We ran DFT (r2SCAN) on Sr₂MgAl₂In [Cm] and found that its formation energy per atom is -0.32 eV/atom.
We ran DFT (PBEsol) on K₂NaLuF₆ [I4/m] (in the unit cell of Rb₂NaLuF₆) and found that its lowest zone-center optical phonon frequency (negative if imaginary) is -54.44 cm⁻¹, its average electronic part of the relative permittivity is 2.042, its directionally averaged long-wavelength refractive index is 1.429 and its Δn (n_e − n_o) is 0.006.
When HfAu2Al [P63/mmc] is calculated with DFT (PBEsol), the elastic stiffness c33 is 254.4 GPa, the elastic stiffness c44 is 58.82 GPa, the Poisson's ratio (Voigt–Reuss–Hill average) is 0.340, the longitudinal wave velocity of the polycrystalline aggregate is 4.100 km/s, the isotropic aggregate V_S is 2.017 km/s and the Debye temperature Θ_D from the average sound velocity is 257.7 K.
When Mg4IrNiIn2 [P-6m2] is calculated with DFT (PBEsol), the volume per atom is 18.7 Å³/atom.
We ran PET-OMAD-S (machine-learned potential) on HfVB₂ [Amm2] and found that its volume per atom is 10.8 Å³/atom.
We ran HISS on CaRuO4F [C2/m] (remark: doubtful) and found that its computed bandgap is 2.07 eV.
We ran rVV10 on Nb₃SeO₈ [C2/m] and found that its computed bandgap is 0.00 eV.
When NaLi₂AcP₂ [P-3m1] (under biaxial strain of -3% in the (0001) plane) is calculated with HISS+SOC, the computed bandgap is 1.52 eV.
We ran SOGGA on NiTe₅ [P2/m] and found that its near-Fermi-level density of states (DOS, window half-width ≈ 0.4 eV) is 0.480 states/eV per atom.
We ran DFT (PBEsol) on Rb₂MgSiS₄ [I-42m] and found that its volume per atom is 24.7 Å³/atom.
When Mg3Nb2O8 [R-3m] is calculated with DFT (PBEsol), the frequency of the highest optical mode at Γ in the computed cell is 850.2 cm⁻¹.
We ran r2SCAN+SOC on Ba₄LiZn [P4/mmm] and found that its formation energy per atom is -0.05 eV/atom.
When VFeCoSi [F-43m] (on the lattice of VFeCoGa) is calculated with DFT (r2SCAN), the near-Fermi-level density of states (DOS, window half-width ≈ 0.2 eV) is 0.311 states/eV per atom, the Fermi velocity averaged over the Fermi surface is 2.291 10⁵ m/s, the spin polarisation in the vicinity of the Fermi level is 87.05 % and the largest on-site spin moment is 1.253 μ_B.
When IrSb₂ [Fm-3m] is calculated with DFT (r2SCAN), the formation energy per atom is -0.15 eV/atom.
We ran DFT (r2SCAN) on Cs2TeSOF4 [Cm] and found that its electron band mass is 1.05 m_e.
When ScIr₂In [Fm-3m] is calculated with DFT-LDA, the formation energy per atom is -0.67 eV/atom.
When ScGaCo₂ [I4/mmm] is calculated with hybrid DFT (HSE06), the near-Fermi-level density of states (DOS, window half-width ≈ 0.4 eV) is 0.172 states/eV per atom.
We ran vdW-DF2 on Ti2SiC [R3m] and found that its volume per atom is 13.7 Å³/atom.
When NbCu₃ [Pm-3m] is calculated with optB88-vdW, the volume per atom is 13.8 Å³/atom.
When ordered SrZn₂In₀.₅Ga₀.₅Ge [Amm2] (in the unit cell of Sr₂Zn₄AlGaGe₂) is calculated with hybrid DFT (HSE06), the near-Fermi-level density of states (DOS, window half-width ≈ 0.2 eV) is 0.196 states/eV per atom.
When ZrIrZnIn [F-43m] (-1% [110] uniaxial strain) is calculated with PET-OMat-S (machine-learned potential), the lowest zone-center optical phonon frequency (negative if imaginary) is 94.64 cm⁻¹.
When antiperovskite La₃AlN is calculated with hybrid DFT (HSE06) (remark: without LO-TO splitting), the maximum zone-center phonon frequency (no LO-TO splitting) is 318 cm⁻¹.
When Pb₂CoZnO₂Se₂ [P3m1] is calculated with DFT (PBEsol) (remark: not the ground state), the elastic stiffness c44 is 23.90 GPa, the largest on-site spin moment is 2.020 μ_B, the Poisson's ratio (Voigt–Reuss–Hill average) is 0.350, the longitudinal wave velocity of the polycrystalline aggregate is 3.504 km/s, the isotropic aggregate V_S is 1.683 km/s and the Debye temperature Θ_D from the average sound velocity is 208.4 K.
We ran DFT (PBEsol) on ordered Ga₀.₂In₀.₈P₀.₄As₀.₆ [Imm2] (under biaxial strain of +1% in the (001) plane) and found that its volume per atom is 26.1 Å³/atom.
When YRh [P2₁/m] is calculated with PBEsol+DMFT, the maximum PM-phase persistent d-shell moment is 0.035 μ_B, the maximum equal-time d-shell moment is 1.148 μ_B and the quasiparticle mass enhancement is 1.054.
When CsCaLaI₆ [P312] is calculated with hybrid DFT (HSE06) (remark: doubtful), the electron band mass is 1.87 m_e.
We ran PET-OMat-S (machine-learned potential) on Pt2CdGa2 [P-3m1] and found that its lowest zone-center optical phonon frequency (negative if imaginary) is 68.97 cm⁻¹.
When ordered Cs₀.₅Rb₀.₅LuO₂ [P-6m2] is calculated with DFT (PBEsol), the bulk modulus is 92 GPa.
When ordered CoAsSe₀.₂₅S₀.₇₅ [R3] is calculated with DFT (r2SCAN), the electron band mass is 3.01 m_e.
We ran HISS+SOC on SrHfP₂O₈ [P-3] and found that its computed bandgap is 6.97 eV.
When CaPd₂AsP₃ [Imm2] (+2.4% equibiaxial strain in (001), other strain components zero) is calculated with DFT (r2SCAN), the strain energy is 15.24 meV/atom and the average in-plane normal stress (+ tensile, − compressive) is 4.809 GPa.
When ZrGeO₄ [Cmmm] (at a pressure of 2 GPa) is calculated with DFT (PBEsol), the volume per atom is 11.0 Å³/atom. Experimentally, ZrGeO4 (I41/a) at ambient pressure has a volume of 10.41 Å³/atom (diffraction).